Sn3SeS5 (space group P3m1, #156), -0.75% isotropic strain within the (0001) plane; r²SCAN+D3(BJ); lowest optical phonon at the zone centre (negative if imaginary) 21.01 cm⁻¹
Mg2TiO4 (space group C2/m, #12); r²SCAN+D3(BJ) (remark: without LO-TO splitting); top optical phonon 754 cm⁻¹ [experiment: Mg2TiO4 (alloy, Fd-3m): highest zone-centre phonon = 728 cm⁻¹ (Raman spectroscopy)]
CaPd5Si (space group P4/mmm); SCAN (remark: doubtful: it includes the strain energy of another functional's geometry); energy of formation -0.67 eV per atom
SnCuP (space group P-62m, #189); HSE06; volume 18.1 Å³ per atom
SO3 (space group P21/c, #14), under biaxial strain of +3% in the (010) plane, other dimensions fixed; r²SCAN+D3(BJ); energy relative to the unstrained cell 1.788 meV/atom; mean in-plane stress, positive in tension 0.667 GPa
Zn2STe (space group R3m, #160); rMGGAC; calculated smallest direct gap 1.358 eV
AgBSe2 (space group Cc, #9); PET-MAD-S 1.6 (machine-learned potential); shear modulus (Hill average) 12.29 GPa; Young's modulus (Hill average) 32.79 GPa; Poisson's ratio (Hill average) 0.334; longitudinal speed of sound in a polycrystal 3.175 km/s; transverse speed of sound in a polycrystal 1.587 km/s; elastic Debye temperature 185.0 K
Mg5ZnTe6 (space group P-31m); PBEsol+D3(BJ); volume 24.8 Å³ per atom